TiNbO<sub>4</sub> [P2<sub>1</sub>] (same cell size and shape as YNbO<sub>4</sub>) was studied in DFT (PBEsol), where its calculated E<sub>gap</sub> equals 0.0 eV. Within r2SCAN meta-GGA, NaCdP [P6<sub>3</sub>mc] is found to have a calculated E<sub>gap</sub> of 0.5 eV. Pb<sub>2</sub>Sn<sub>2</sub>S<sub>2</sub>TeSe [Pmm2] ((001) in-plane biaxial strain of +3%) was studied in DFT-LDA (remark: doubtful: the gap is so narrow that the bands may be crossed or inverted), where its calculated E<sub>gap</sub> equals 0.0 eV. LiC [Immm] ((001) in-plane biaxial strain of -1%) was studied in HSE06@PBE, where its calculated E<sub>gap</sub> equals 4.6 eV. W4Se5S3 [Cm] (-3.6% biaxial strain in the (100) plane, other dimensions held) was studied in HSE06+D3(BJ), where its calculated E<sub>gap</sub> equals 1.3 eV. Within HSE06@PBE, GaB<sub>5</sub>N<sub>4</sub>P<sub>2</sub> [Amm2] (pressure: 4.5 GPa) is found to have a calculated E<sub>gap</sub> of 1.1 eV. GeSi<sub>3</sub>C<sub>6</sub> [Cm] (+2.4% biaxial strain parallel to (010), zero out-of-plane strain) was studied in r2SCAN meta-GGA, where its calculated E<sub>gap</sub> equals 0.0 eV. Ni<sub>6</sub>BSi<sub>2</sub> [P-62m] (uniaxial [0001] strain of -0.8%) was studied in DFT (PBEsol), where its calculated E<sub>gap</sub> equals 0.0 eV. Within HSE06 hybrid DFT, MgY<sub>2</sub>O<sub>4</sub> [I4/mmm] is found to have a calculated E<sub>gap</sub> of 4.6 eV. Within HSE06@PBE, Cs<sub>2</sub>Sn<sub>2</sub>Cl<sub>3</sub>Br<sub>3</sub> [P4mm] (uniaxial [100] strain of +1.6%) is found to have a calculated E<sub>gap</sub> of 1.1 eV. When unstrained CsSnCl1.5Br1.5 (alloy, Pm-3m) is measured, the band gap is 2.26 eV (diffuse reflectance). Within DFT (PBE), Ni<sub>4</sub>GeSi<sub>3</sub> [R3] ((0001) in-plane biaxial strain of +3%) is found to have a calculated E<sub>gap</sub> of 0.0 eV. SrCaPbTiO<sub>6</sub> [I-4] ((001) in-plane biaxial strain of -0.75%) was studied in DFT (PBEsol), where its calculated E<sub>gap</sub> equals 1.8 eV. Within DFT (PBEsol), TiNbVN3 [Imm2] (+2.25% shear strain between [100] and [001]) is found to have a calculated E<sub>gap</sub> of 0.0 eV. Within HSE06@PBE, SnGe<sub>4</sub>SiN<sub>8</sub> [C2/m] ((010) in-plane biaxial strain of +1.2%) is found to have a calculated E<sub>gap</sub> of 2.1 eV. Within r2SCAN meta-GGA, Ti2Ag [I4/mmm] (at 3 GPa) is found to have a calculated E<sub>gap</sub> of 0.0 eV. 2H-GaP (uniaxially strained by +2.4% along [11-20], zero transverse strain) was studied in DFT (PBE), where its calculated E<sub>gap</sub> equals 1.0 eV. When GaP (wurtzite, P63mc) is measured, the band gap is 2.13 eV (nanostructure, 4 K). Within HSE06@PBE, YInGaN<sub>3</sub> [C2/m] (pressure: 6 GPa) is found to have a calculated E<sub>gap</sub> of 1.8 eV. Within r2SCAN meta-GGA, Zn<sub>4</sub>SSe<sub>3</sub> [Cm] is found to have a calculated E<sub>gap</sub> of 2.1 eV. Within HSE06@PBE, MgZn3S4 [P3m1] is found to have a calculated E<sub>gap</sub> of 3.6 eV. Measurements on Zn0.75Mg0.25S (alloy, P63mc) find a band gap of 3.95 eV (film, 300 K, optical transmission). Within RPBE, RuNi2Cd [Fm-3m] is found to have a calculated E<sub>gap</sub> of 0.0 eV. Within rev-vdW-DF2, Cu<sub>2</sub>SeI<sub>2</sub> [Pmmm] (same cell size and shape as Cu<sub>2</sub>SeBr<sub>2</sub>) is found to have a calculated E<sub>gap</sub> of 0.0 eV. Within HSE06 hybrid DFT, KCdF<sub>3</sub> [Pm-3m] (same cell size and shape as KZnF<sub>3</sub>) is found to have a calculated E<sub>gap</sub> of 5.1 eV. Within r2SCAN meta-GGA, In<sub>2</sub>GaAs<sub>3</sub> [P3m1] (remark: doubtful: so small a gap may close between the k-points) is found to have a calculated E<sub>gap</sub> of 0.1 eV. Within GW (G₀W₀@PBE), ε-FeSi [P2<sub>1</sub>3] (remark: doubtful: the step to a band edge, which was taken from another method's bands, may not hold here) is found to have a calculated E<sub>gap</sub> of 0.2 eV. Experiment gives FeSi (P213) a band gap of 0.05 eV (B20, at low temperature, approximate).